Simulation summary

With r²SCAN, we obtain for monoclinic Th2CI3 (C2/m) a shear modulus of 9 GPa and a Young's modulus of 24 GPa.

With r2SCAN, with independent particles, we obtain for Y2NiGe (P21/m) a film's extinction coefficient k at 193 nm of 2.02, a film's refractive index n at 193 nm of 1.50 and a thickness for an optical density of 3 at 193 nm of 54 nm.

Calculations on V3W5 (R-3m) with r²SCAN yield a density of 14.97 g/cm³, an energy above competing phases of -2 meV/atom, a cohesive energy of 6.83 eV/atom and a states at Fermi level of 0.50 per eV per atom.

Calculations on orthorhombic Mg2CdS3 (Fdd2) with r²SCAN yield an electronic permittivity of 4.25, a lowest optical vibration at Γ of 43 cm⁻¹, a highest vibration at Γ, with the longitudinal shift of 407 cm⁻¹ and a mean frequency of the polar vibrations of 255 cm⁻¹.

Calculations on orthorhombic Ga2AlN3 (Imm2) with HSE06 yield a computed least direct gap of 3.75 eV. In the lab, Ga2AlN3 (alloy, P63mc) shows a band gap of 4.09 eV (film, photoluminescence peak).

With r2SCAN, with independent particles, we obtain for orthorhombic Tb3ThN4 (Cmmm) a film's extinction coefficient k at 365 nm of 0.82 and a film's refractive index n at 365 nm of 2.53.

Calculations on tetragonal MgRu2Si2 (I4/mmm) with r²SCAN yield an energy of formation of -0.54 eV per atom.

Calculations on rhombohedral Sc6MoO12 (R-3) with Boltzmann equation in r2SCAN yield a share of the lattice thermal conductivity that is tunnelling between modes at 300 K by the Boltzmann equation in r2SCAN of 18.37 %, a ratio of the best direction's lattice thermal conductivity to the worst's at 300 K by the Boltzmann equation in r2SCAN of 1.40, a lattice thermal conductivity in its worst direction at 300 K by the Boltzmann equation in r2SCAN of 4.43 W/(m K), a mean width of the phonons, as a share of their frequency, at 300 K by the Boltzmann equation in r2SCAN of 3.35 %, a mean lattice thermal conductivity at 300 K by the Boltzmann equation in r2SCAN of 5.01 W/(m K) and a mean lattice thermal conductivity in r2SCAN at 300 K in grains of 20 nm of 2.7 W/(m K).

With HSE06, we obtain for orthorhombic K2PdSe2 (Immm) a computed band gap of 1.65 eV.

With r²SCAN, we obtain for rhombohedral Tb7MnBr12(10-10) surface (R-3) a surface energy of 0.19 J/m².

With Boltzmann equation in r2SCAN+rVV10, we obtain for trigonal WTeSe (P-3m1) a share of the lattice thermal conductivity that is tunnelling between modes at 300 K by the Boltzmann equation in r2SCAN of 0.11 %, a ratio of the best direction's lattice thermal conductivity to the worst's at 300 K by the Boltzmann equation in r2SCAN of 30.62, a lattice thermal conductivity in its worst direction at 300 K by the Boltzmann equation in r2SCAN of 1.05 W/(m K), a mean width of the phonons, as a share of their frequency, at 300 K by the Boltzmann equation in r2SCAN of 0.31 % and a mean lattice thermal conductivity at 300 K by the Boltzmann equation in r2SCAN of 21.76 W/(m K).

Calculations on trigonal ordered Al2CSe0.5S0.5 (P3m1) with r²SCAN yield a density of 3.06 g/cm³, an energy above competing phases of -11 meV/atom and a cohesive energy of 5.04 eV/atom.

Calculations on LaTmO3 (Pnma) with r²SCAN yield an electronic permittivity by r2SCAN of 4.26.

With r²SCAN, we obtain for C14 zirconium dialuminide (P6_3/mmc) a density of 4.58 g/cm³, an energy above competing phases of -56 meV/atom, a cohesive energy of 4.90 eV/atom and a states at Fermi level of 0.30 per eV per atom. As measured, it has a density of 4.561 g/cm³ (X-ray density).

With HSE06, we obtain for rhombohedral BaCa2(AsO4)2 (R-3) (remark: without LO-TO splitting) a top optical phonon of 865 cm⁻¹.

With DD-RSH-CAM with spin-orbit coupling, we obtain for NaLa2TaO6 (P21/c) a computed excess of the least direct gap over the band gap by DD-RSH-CAM of 0.16 eV.